DFT results

According to TASK, CaPtSe6 [P-1, #2] has a calculated band gap of 0.57 eV.
At the LDA level, SrNiAgZn [R3m, #160] shows a formation energy of -0.17 eV per atom.
According to HSE06, Ba3Ca3SeS5 [Cm, #8] has a volume of 28.3 Å³ per atom.
At the PBEsol level, HgZn4SSe4 [R3m, #160] (-1% equibiaxial strain in (10-10)) (remark: without LO-TO splitting) shows a highest zone-center phonon frequency of 319 cm⁻¹.
According to r2SCAN0, Rb4GaBr5 [I4] has a calculated band gap of 5.43 eV.
At the TASK level, Hf4AlC2Se [P-6m2] shows a calculated band gap of 0.00 eV.
At the r2SCAN level, HfSn2O6 [P-31m] (+2.4% uniaxial strain along [0001]) shows a static dielectric constant of 16.5.
At the AM05 level, IrRh [Pmmn, #59] shows a density of states within about 0.2 eV of the Fermi level of 1.059 states/eV per atom.
According to r2SCAN, K3Mg2F7 [I4/mmm, #139] has a formation energy of -3.47 eV per atom.
At the WC level, Li2AuCu3 [P4/mmm] (on the lattice of Pd2AuCu3) shows a calculated band gap of 0.00 eV.
At the PET-OMat-S (machine-learned potential) level, Mn3FeRu2Ni3Ga3 [Imm2, #44] shows a formation energy of -0.22 eV per atom.
According to PET-OMat-S (machine-learned potential), FeZn3Te4 [P-42m, #111] has a bulk modulus of 45 GPa.
According to PBEsol, MgGeP2O8 [C2/m, #12] has a bulk modulus of 93 GPa.
According to r2SCAN, TiZn2Ga [P4/mmm, #123] has a volume of 14.6 Å³ per atom.
According to r2SCAN, Ti2Ta2Ru [I4/mmm, #139] (with the lattice vectors of Ti2Mo2Ru) (remark: without LO-TO splitting) has a highest zone-center phonon frequency of 343 cm⁻¹.
At the BLYP+D3 level, Cs2PoI6 [I4/m, #87] (remark: doubtful) shows a volume of 50.4 Å³ per atom. Experiment gives Cs2PoI6 (Fm-3m) a volume of 45.52 Å³/atom (diffraction).